Calculated properties

| Compound | Symmetry | System | Method | Result | experiment |
|---|---|---|---|---|---|
| rhombohedral Al3In4P2As5 | R3m | - | r²SCAN | electron effective mass 0.08 electron masses | - |
| rhombohedral Al5In2As6P | R3m | - | r²SCAN | density 4.175 g/cm³; mean distance to the nearest neighbour 2.458 Å; lattice constant a 4.079 Å; lattice constant c 70.00 Å; mean distance from the P site to its 4 nearest neighbours 2.482 Å | - |
| orthorhombic PtTiO4 | Imm2 | - | r2SCAN+D3(BJ) | volume 10.7 Å³ per atom | - |
| orthorhombic NiTa | Pmma | - | HSEsol+SOC | calculated band gap 0.00 eV | - |
| monoclinic AgRu5Ta4 | C2/m | - | GGA-PBEsol | formation energy -0.19 eV per atom | - |
| hexagonal GaLuO3 | P63/mmc | - | SevenNet-l3i5 (machine-learned potential) | volume 12.1 Å³ per atom | - |
| LaPt4CuGa2 | R-3m | - | GGA-PBEsol | volume 17.1 Å³ per atom | - |
| monoclinic C10H8N6 | P21/c | +2.25% shear deformation between [100] and [010] | r2SCAN+D4 | energy relative to the unstrained cell 0.115 meV/atom; shear stress 0.161 GPa | - |
| orthorhombic Pd5Ni5Ta2 | Pmmm | uniaxial [010] strain of -3%, laterally clamped | optB88-vdW | density of states within about 0.4 eV of the Fermi level 0.742 states/eV per atom | - |
| La5AgS8 | I-4 | -0.8% biaxial strain in the (100) plane | HSE06 | lattice constant c 8.675 Å; density 5.404 g/cm³; mean distance to the nearest neighbour 2.858 Å; shortest distance from La to its first shell of neighbours 2.856 Å; longest distance from La to its first shell of neighbours 3.211 Å; strain normal to the (100) plane 0.622 % | - |
| rhombohedral Mo2O3 | R-3c | +2% uniaxial strain parallel to [11-20] | HLE17 | density of states within about 0.2 eV of the Fermi level 0.163 states/eV per atom | - |
| tetragonal ZnCd6MgS8 | P-42m | at a pressure of 2 GPa | GGA-PBEsol | electron effective mass 0.15 electron masses | - |
| orthorhombic CuMnLa2Si4 | Amm2 | - | GGA-PBEsol | magnetic moment 0.29 μB per atom | - |
| Fe6AlGaSi4 | P6/mmm | - | HISS | density of states within about 0.4 eV of the Fermi level 0.231 states/eV per atom; spin polarisation near the Fermi level -6.88 %; largest spin moment on one atom 2.642 μB | - |
| orthorhombic ZrSi2 | Cmcm | +1.5% uniaxial strain parallel to [100] | MVS | reflectance at 589 nm 52.12 %; refractive index at 589 nm 4.054; extinction coefficient at 589 nm 2.886; refractive index at 193 nm 1.919; extinction coefficient at 193 nm 2.782 | unstrained ZrSi2 (Cmcm): refractive index 3.544 |
| α-NbO2 | I41/a | - | mBEEF | volume 11.7 Å³ per atom | volume 11.68 Å³/atom (diffraction) |